Computed values

revPBE gives Pt3Fe (space group Pm-3m, cubic) (at the lattice parameters of Ni3Fe) a net magnetic moment μ of 0.87 Bohr magnetons per atom. In experiments on unstrained Fe0.25Pt0.75 (alloy, Fm-3m), the saturation moment per atom is 0.94 μB (4.2 K, magnetization).
revTPSS predicts that IrAl2 (space group P4/mmm, tetragonal) has a D(E) averaged from about 0.2 eV below to about 0.2 eV above EF of 0.330 states/eV per atom and an average band velocity magnitude at EF of 8.317 10⁵ m/s.
PBEsol predicts that AgBiS2 (silver bismuth disulfide) (space group R-3m, rhombohedral) (+3.6% uniaxial strain parallel to [11-20]) (remark: without LO-TO splitting) has a highest optical phonon frequency at Γ of 249 cm⁻¹.
r²SCAN gives RbThCuS3 (space group Cmcm, orthorhombic) a lowest zone-center optical phonon frequency (negative if imaginary) of 44.81 cm⁻¹.